Computed values

Mn<sub>10</sub>Pb<sub>3</sub>Si<sub>3</sub> (space group Cm, no. 8)
functional: DFT (r2SCAN)
shear modulus G: 25 GPa
tensile modulus: 65 GPa

La2SF4 (space group P-3m1)
functional: hybrid DFT (HSE06)
calculated bandgap: 5.0 eV

AgRuTe4 (space group P2/m)
functional: DFT (r2SCAN)
average volume per atom: 27 Å3/atom

MgIn<sub>2</sub>GeN<sub>4</sub> (space group I-42m, no. 121)
functional: DFT (r2SCAN)
shear modulus G: 70 GPa
tensile modulus: 181 GPa

phoenicochroite (Pb<sub>2</sub>CrO<sub>5</sub>)
functional: DFT (r2SCAN)
bulk modulus K: 41 GPa

GdMn2O5 (space group Pbam)
functional: r²SCAN+U
average volume per atom: 11 Å3/atom
measured: volume = 11.14 Å³/atom (diffraction)

CoPtBe<sub>2</sub> (space group Fm-3m, no. 225)
functional: DFT (r2SCAN)
shear modulus G: 119 GPa
tensile modulus: 294 GPa

Hf<sub>2</sub>IrN<sub>2</sub>(107) surface (space group I4/mmm, no. 139)
functional: DFT (PBEsol)
surface formation energy: 2.3 J/m^2

Pb<sub>27</sub>Ti<sub>2</sub>WO<sub>33</sub> (space group P1, no. 1)
functional: r²SCAN+rVV10
calculated density: 9.32 g cm⁻³
energy relative to competing phases: 33 meV atom⁻¹
cohesive energy: 4.62 eV/atom
total DOS at the Fermi energy: 0.08 per eV per atom

Pd<sub>4</sub>Ag(01-18) surface (space group R-3m, no. 166)
functional: DFT (r2SCAN)
workfunction: 4.9 eV

Ta<sub>2</sub>GaN (space group P6<sub>3</sub>/mmc, no. 194), dilute Cu impurity
functional: DFT (r2SCAN)
Cu solution energy E<sub>sol</sub>: 0.25 eV
enthalpy of solution of Cu at saturation: 0.52 eV
relaxation volume of the Cu solute: -1.2 Å3
heat of solution at saturation minus that from the element: 0.28 eV

Ag<sub>8</sub>Zn<sub>3</sub>CoSc<sub>4</sub>F<sub>28</sub> (space group P-1, no. 2)
functional: DFT (r2SCAN)
average volume per atom: 14 Å3/atom

AsSe (space group Pbcn, no. 60)
functional: r²SCAN+D4
E<sub>form</sub>: -0.1 eV/atom
measured: As4Se4 (monoclinic, P21/c): formation enthalpy = -154 kJ/mol (298.15 K)

Ba<sub>2</sub>Ni<sub>2</sub>Zn (space group R-3m, no. 166)
functional: DFT (r2SCAN)
remark: the magnetic order is undecided
largest site-resolved magnetic moment: 0.09 μ_B
spontaneous magnetization: 0.08 T
magnitude of the spin polarization at the Fermi level: 6 %

Pd<sub>2</sub>Al<sub>5</sub> (space group C2/c, no. 15)
functional: DFT (r2SCAN)
E<sub>form</sub>: -0.5 eV/atom

RuCd3In8Sn4As16 (space group I-4m2)
functional: r²SCAN+rVV10
E<sub>form</sub>: -0.2 eV/atom

Ni<sub>2</sub>V<sub>2</sub>O<sub>7</sub> (space group P2<sub>1</sub>/c, no. 14)
functional: DFT (r2SCAN)
average volume per atom: 11 Å3/atom
measured: volume = 11.33 Å³/atom (diffraction)

LuCu6O8 (space group Fm-3m)
functional: r²SCAN+U+rVV10
calculated density: 5.86 g cm⁻³
energy relative to competing phases: 87 meV atom⁻¹

Ca<sub>7</sub>Ag<sub>16</sub>CuSe<sub>16</sub> (space group Cm, no. 8)
functional: HSEsol
calculated bandgap: 0.0 eV

TaZnAl(013) surface (space group Amm2, no. 38)
functional: DFT (r2SCAN)
surface formation energy: 2.2 J/m^2

Ta<sub>12</sub>Al<sub>3</sub>C<sub>8</sub> (space group P6<sub>3</sub>/mcm, no. 193)
functional: DFT (r2SCAN)
average volume per atom: 13 Å3/atom

Si<sub>5</sub>O(PO<sub>4</sub>)<sub>6</sub> (space group R-3, no. 148)
functional: hybrid DFT (HSE06)
magnetic moment per atom: 0.0 Bohr magnetons per atom

GaTi<sub>6</sub>N<sub>4</sub> (space group Cmcm, no. 63)
functional: DFT (r2SCAN)
shear modulus G: 132 GPa
tensile modulus: 329 GPa

MgTi<sub>3</sub>N (space group Pm-3m, no. 221)
functional: DFT (r2SCAN)
calculated density: 4.14 g cm⁻³
energy relative to competing phases: 97 meV atom⁻¹
cohesive energy: 4.89 eV/atom
total DOS at the Fermi energy: 0.59 per eV per atom